tetragonal tin(IV) selenide (SnSe2) in I-42d, tetragonal (uniaxial strain ε = -3% along [110]) was studied in DFT-HSE06, where its atomic volume equals 32.9 Å³ per atom. In the lab, unstrained SnSe2 (P-3m1) shows a volume of 25.74 Å³/atom (diffraction). Within DFT-r2SCAN, monoclinic CrIr3 in P2/m, monoclinic (remark: not the ground state) is found to have an atomic volume of 13.9 Å³ per atom. Within DFT-r2SCAN, rhombohedral BaPbTe2 in R-3m, rhombohedral is found to have an atomic volume of 39.4 Å³ per atom. Within HSE12s, L21 YCu2In is found to have an atomic volume of 18.4 Å³ per atom. In the lab, it shows a volume of 17.98 Å³/atom (diffraction). Within r²SCAN+rVV10, CsRbCaThSe4 in P2/m is found to have an atomic volume of 33.3 Å³ per atom. Within r²SCAN+D4, rhombohedral cadmium sulphide (CdS) in R3m, rhombohedral is found to have an atomic volume of 25.1 Å³ per atom. When CdS (F-43m) is measured, the volume is 24.81 Å³/atom (diffraction). Within DFT-r2SCAN, cubic V6AlSn in Pm-3, cubic is found to have an atomic volume of 14.4 Å³ per atom. Within SOGGA, trigonal SrLaPt2Ga2 in P-3m1, trigonal is found to have an atomic volume of 22.5 Å³ per atom. Within DFT-r2SCAN, orthorhombic ordered In0.25Al0.75P in Pmm2, orthorhombic is found to have an atomic volume of 21.7 Å³ per atom. InB4P3As2 in I-4m2 was studied in GFN1-xTB (tight binding), where its atomic volume equals 14.6 Å³ per atom. tetragonal Pd2CuIn in P4/mmm, tetragonal was studied in PET-OMAD-S (machine-learned potential), where its atomic volume equals 15.0 Å³ per atom. Within EAM (force field), orthorhombic Al4PtNi in Cmmm, orthorhombic (remark: doubtful: it relaxed to a cell whose proportions differ from the given one's by over 8%) is found to have an atomic volume of 14.8 Å³ per atom.